Computed values

At the DFT-r2SCAN level, Mg₇S₃SeTe₃ (space group R3m) (remark: without LO-TO splitting) shows an ω_max(Γ) of 389 cm⁻¹.
According to DFT-r2SCAN, roquesite (CuInS₂) (-1% biaxial strain in the (100) plane) (remark: without LO-TO splitting) has an ω_max(Γ) of 323 cm⁻¹. As measured, unstrained CuInS2 (I-42d) has a highest zone-centre phonon of 328 cm⁻¹ (infrared spectroscopy).
At the rVV10 level, AsPO₂F₆ (space group P1̄) (at 8 GPa) (remark: without LO-TO splitting) shows an ω_max(Γ) of 1139 cm⁻¹.
At the MACE-MPA-0 (machine-learned potential) level, ZrIrCoAl (space group F4̄3m) (+1.2% biaxial strain in the (001) plane) (remark: without LO-TO splitting) shows an ω_max(Γ) of 292 cm⁻¹.
According to DFT-HSE06, CoSnO₂ (space group P6₃/mmc) (remark: without LO-TO splitting) has an ω_max(Γ) of 615 cm⁻¹.
According to DFT-PBEsol, ordered Cd₀.₂₅Zn₀.₇₅Te₀.₂₅Se₀.₇₅ (space group Pm) (remark: without LO-TO splitting) has an ω_max(Γ) of 216 cm⁻¹.
According to DFT-HSE06, ordered Sr₀.₂₅Ca₀.₇₅S (space group P4/mmm) (+1.5% uniaxial strain along [110], other dimensions held) (remark: without LO-TO splitting) has an ω_max(Γ) of 291 cm⁻¹.
At the SevenNet-l3i5 (machine-learned potential) level, VNiC (space group P6̄2m) (remark: doubtful: it relaxed to a cell whose proportions differ from the given one's by over 8%; without LO-TO splitting) shows an ω_max(Γ) of 439 cm⁻¹.
According to MACE-MPA-0 (machine-learned potential), Sc₂Te (space group P4/nmm) (remark: without LO-TO splitting) has an ω_max(Γ) of 203 cm⁻¹.
According to PET-OMat-S (machine-learned potential), Nb₃CrMo₄ (space group P4/mmm) (remark: without LO-TO splitting) has an ω_max(Γ) of 289 cm⁻¹.
According to DFT-r2SCAN, L12 CrPd3 (space group Pm-3m) (remark: not the ground state; without LO-TO splitting) has an ω_max(Γ) of 219 cm⁻¹.
According to DFT-HSE06, CuBi3O6 (space group P2/m) (remark: without LO-TO splitting) has an ω_max(Γ) of 617 cm⁻¹.
At the DFT-HSE06 level, HfTiPd (space group P4/nmm) (remark: without LO-TO splitting) shows an ω_max(Γ) of 306 cm⁻¹.
At the optB88-vdW level, ScZnIn (space group F4̄3m) (remark: without LO-TO splitting) shows an ω_max(Γ) of 222 cm⁻¹.
At the DFT-HSE06 level, ZrAuCuIn (space group F4̄3m) (remark: without LO-TO splitting) shows an ω_max(Γ) of 162 cm⁻¹.
According to DFT-r2SCAN, NaLi2BrI2 (space group I4/mmm) (at 2 GPa) (remark: without LO-TO splitting) has an ω_max(Γ) of 203 cm⁻¹.